When Mg2GaSi (Amm2) (-2.25% uniaxial strain along [100]) is calculated with PBEsol, the lowest optical phonon frequency at Γ (imaginary shown as negative) is 119.2 cm^-1.
When barium thioaluminate (BaAl2S4) (I422, #97) is calculated with PBEsol, the lowest optical phonon frequency at Γ (imaginary shown as negative) is 45.62 cm^-1, the orientationally averaged electronic relative permittivity εr,∞ is 4.657, the mean phonon thermal conductivity κph at a temperature of 300 K is 4.204 W/(m·K), the κL perpendicular to c at 300 K is 2.027 W/(m·K), the c-axis phonon thermal conductivity κph at T = 300 K is 8.557 W/(m·K) and the orientation-averaged phonon thermal conductivity at 300 K for isotopically pure material is 4.231 W/(m·K).
We ran MACE-MPA-0 (machine-learned potential) on HfCr5Ga2 intermetallic (P-4m2, #115) and found that its lowest optical phonon frequency at Γ (imaginary shown as negative) is 105.6 cm^-1.
When Hf4CuZnN2 (hafnium copper zinc nitride) (P-6m2, #187) is calculated with PBEsol, the lowest optical phonon frequency at Γ (imaginary shown as negative) is 36.89 cm^-1.
When Al3N2Sb (I-4m2, #119) is calculated with PBEsol, the lowest optical phonon frequency at Γ (imaginary shown as negative) is -75.29 cm^-1.
We ran PET-OMat-S+D3(BJ) (machine-learned potential) on InAl2P2As (Imm2, #44) and found that its lowest optical phonon frequency at Γ (imaginary shown as negative) is 75.01 cm^-1, its mean phonon thermal conductivity κph at a temperature of 300 K is 23.41 W/(m·K) and its orientation-averaged phonon thermal conductivity at 300 K for isotopically pure material is 23.44 W/(m·K).
When HfRu4Zn2Ge (hafnium ruthenium zinc germanide) (P4/mmm, #123) is calculated with PBEsol, the lowest optical phonon frequency at Γ (imaginary shown as negative) is 91.65 cm^-1, the basal-plane resistivity due to electron-phonon scattering at 300 K is 19.64 μΩ·cm, the 300 K lattice-scattering resistivity along c is 25.00 μΩ·cm, the dimensionless electron–phonon coupling λel-ph is 0.375 and the electronic MFP λe (T = 300 K) is 4.249 nm.
We ran r2SCAN on WC-type zirconium monotelluride (+1.6% (10-10) biaxial strain) and found that its lowest optical phonon frequency at Γ (imaginary shown as negative) is 185.4 cm^-1.
When Ti4Zn intermetallic (I4/mmm, #139) is calculated with SevenNet-l3i5 (machine-learned potential), the lowest optical phonon frequency at Γ (imaginary shown as negative) is 75.63 cm^-1.
We ran r2SCAN on Ba4Cd intermetallic (I4/m, #87) and found that its lowest optical phonon frequency at Γ (imaginary shown as negative) is 40.45 cm^-1.
We ran r2SCAN on CaMg2Sb2 (calcium magnesium antimonide) (P-3m1, #164) (under uniaxial strain of +0.5% in the [11-20] direction) and found that its lowest optical phonon frequency at Γ (imaginary shown as negative) is 79.56 cm^-1, its mean phonon thermal conductivity κph at a temperature of 300 K is 5.380 W/(m·K), its κL perpendicular to c at 300 K is 5.601 W/(m·K), its c-axis phonon thermal conductivity κph at T = 300 K is 4.937 W/(m·K) and its orientation-averaged phonon thermal conductivity at 300 K for isotopically pure material is 5.453 W/(m·K). In the lab, unstrained CaMg2Sb2 (P-3m1) shows a thermal conductivity of 4.55 W/(m K) (polycrystal, 295 K, laser flash).
We ran PET-OMAD-S (machine-learned potential) on VW intermetallic (Fd-3m, #227) (at the lattice parameters of TaW) and found that its lowest optical phonon frequency at Γ (imaginary shown as negative) is 142.4 cm^-1.
We ran MACE-MPA-0 (machine-learned potential) on LaZnPO (R-3m, #166) (under uniaxial strain of -4.5% in the [11-20] direction) and found that its lowest optical phonon frequency at Γ (imaginary shown as negative) is 74.65 cm^-1.
When Cr2AlB (chromium aluminum boride) (P63/mmc, #194) is calculated with HSE06, the lowest optical phonon frequency at Γ (imaginary shown as negative) is 140.3 cm^-1.
When SrNi2Al intermetallic (R-3m, #166) is calculated with LDA, the lowest optical phonon frequency at Γ (imaginary shown as negative) is 83.87 cm^-1.
We ran SevenNet-0 (machine-learned potential) on Mg9InGa2 (P4/mmm) and found that its lowest optical phonon frequency at Γ (imaginary shown as negative) is 44.53 cm^-1.